Simulation summary

DFT (LDA) predicts that the (100) surface of BaMg2AgSi (I4mm) (9.1 Å film) (remark: doubtful: it includes the strain energy of another functional's geometry) has a surface energy of 0.89 J/m2.
DFT-r2SCAN gives Al$_{2}$Zn$_{2}$MgCa (No. 164) a lattice constant a of 4.396 Å and a lattice constant c of 7.100 Å.
DFT-r2SCAN gives Zr3NbAl2C2 (P3m1) a density of states within about 0.2 eV of the Fermi level of 0.365 states/eV per atom.
When undoped FeSi (cubic B20, P213) is measured, the band gap is 0.07 eV (single crystal, 10 K, infrared reflectivity with Kramers-Kronig analysis). r2SCAN+rVV10 predicts that substitutional Os on the Fe site in epsilon-FeSi (No. 198) (1 in every 16 substituted) has a calculated widest gap near the Fermi level of 0.255 eV and a calculated gap between filled and empty levels of 0.255 eV.
DFT-PBEsol gives a thin film exposing the (100) face of Cu$_{2}$AgMg (~10 Å slab cut parallel to {110} of the tetragonal parent structure, with Au occupying the outermost Ag sites) a mean distance to the nearest neighbour of 2.634 Å, a height between the outermost atoms of 8.028 Å and a distance from a replaced site to the nearest atom of the rest of the film of 2.654 Å.
DFT-PBEsol predicts that ordered Si$_{0.5}$Ge$_{0.5}$ (No. 146) has a density of states within about 0.4 eV of the Fermi level of 0.194 states/eV per atom.
DFT (LDA) predicts that substitutional Sb on the As site in La$_{2}$AsSe (No. 141) (1 in every 8 substituted) (remark: doubtful: it includes the strain energy of another functional's geometry) has a substitution energy of 0.88 eV.
SevenNet-0 (machine-learned potential) gives Mn2Co8Al3In3 (Pm) a volume of 13.0 Å³/atom.
DFT-PBEsol gives a neutral S-on-Pd antisite in SnPdS (No. 198) (24-site supercell) a calculated gap between filled and empty levels of 0.114 eV.
DFT (LDA) gives the (11-20) face of ScYRb$_{2}$S$_{4}$ (No. 164) (7.8 Å thick film) an electron affinity of 2.44 eV.
DFT-PBEsol predicts that Al$_{4}$CuIrSc$_{2}$ (No. 6) has a density of states within about 0.4 eV of the Fermi level of 0.446 states/eV per atom.
DFT-PBEsol predicts that substitutional Au on the Pt site in PtScGe (No. 62) (1 in every 8 substituted) has a substitution energy of 1.01 eV.